Computed values

| Crystal | Symmetry | Case | Method | Volume [Å³ per atom] | measured |
|---|---|---|---|---|---|
| As3 N5 | No. 44 | biaxially strained by +1.2% in the (100) plane | PBEsol | 11.6 | - |
| Mg2 S3 Se1 Zn2 | No. 38 | biaxially strained by -2% in the (100) plane | PBE | 21.9 | - |
| CoPt3Ge2Si2 | Pm | - | PBE | 15.2 | - |
| O2 Si1 | No. 56 | biaxially strained by +1% in the (100) plane | r2SCAN | 13.7 | unstrained O2 Si1 (P3221): volume 12.57 Å³/atom (diffraction) |
| Al2 B2 N3 Sb1 | No. 8 | - | LDA | 13.2 | - |
| ZrTi₆N₇ (zirconium titanium nitride) | No. 166 | ε_[11̄00] = +1.5%, uniaxial | PET-OMAD-S (machine-learned potential) | 9.7 | - |
| ordered WS₀.₂₅Se₁.₇₅ | No. 156 | - | GFN1-xTB (tight binding) | 18.5 | - |
| fluorite-type MgF₂ | - | - | PET-OMat-S+D3(BJ) (machine-learned potential) | 10.2 | MgF2 (P42/mnm): volume 10.73 Å³/atom (diffraction) |
| ZrTiO4 | I-4m2 | +2% biaxial strain in the (001) plane | rigid-ion Morse (force field) | 13.2 | - |
| cassiterite (SnO₂) | - | biaxially strained by +1% in the (001) plane | rigid-ion Morse (force field) | 12.1 | unstrained SnO2 (P42/mnm): volume 11.91 Å³/atom (diffraction) |
| ordered Ge₀.₄Si₀.₆ | No. 12 | biaxially strained by +1% in the (001) plane | GFN1-xTB (tight binding) | 23.1 | - |
| Br5 Cl1 Cs2 Pb2 | No. 42 | biaxially strained by -2.4% in the (010) plane | SevenNet-l3i5 (machine-learned potential) | 39.6 | - |
| Ti-Mo-Cu compound Ti₃Mo₂Cu₅ | No. 156 | under 15 GPa | PET-OMat-S (machine-learned potential) | 13.2 | - |
| ordered Mg₀.₃₇₅Zn₀.₆₂₅O | No. 8 | biaxially strained by -1.5% in the (100) plane | PBEsol | 11.7 | - |
| Ag1 Au1 Br1 I1 | No. 156 | - | PET-MAD-S 1.6+D3(BJ) (machine-learned potential) | 29.0 | - |
| ordered Si₀.₂₅Ge₀.₇₅C | No. 215 | biaxially strained by -1.5% in the (111) plane | GFN1-xTB (tight binding) | 11.8 | - |